Calculated properties

1. PbIBr(0001) slab (P$\bar{3}$m1): r2SCAN+rVV10 semilocal ionisation energy 6.62 eV, semilocal electron affinity 3.88 eV
2. GdNiAl$_{2}$ (Cmcm): r²SCAN volume 18 Å³/atom
3. ReIr (Pmma): PBE volume 15 Å³/atom
4. Hf$_{2}$CuSb$_{3}$ (P$\bar{4}$m2): r2SCAN+rVV10 volume 21 Å³/atom; vs experiment: volume = 22.03 Å³/atom (diffraction)
5. farringtonite (Mg$_{3}$(PO$_{4}$)$_{2}$): r²SCAN volume 12 Å³/atom; vs experiment: volume = 12.24 Å³/atom (296 K, diffraction)
6. Mg2ThN2 (P-3m1), (01-12) surface: r²SCAN surface energy 0.7 J/m2
7. ordered Cs$_{0.5}$Li$_{0.5}$Cl (P4/nmm): r²SCAN volume 29 Å³/atom
8. K$_{2}$NaLu$_{3}$O$_{6}$ (C2/m): r²SCAN density 6.78 g/cm³, energy above competing phases 25 meV/atom, cohesive energy 5.71 eV/atom
9. ZrP$_{2}$(101) slab (Pnma): r2SCAN+rVV10 surface energy 1.5 J/m2
10. Zn$_{3}$V$_{2}$O$_{8}$ (Imm2): r²SCAN net moment 0.0 μB/atom
11. AgSe (C2/m): r2SCAN+D4 volume 24 Å³/atom
12. Rh$_{3}$In$_{3}$Ge$_{4}$ (Im$\bar{3}$m): r²SCAN net moment 0.0 μB/atom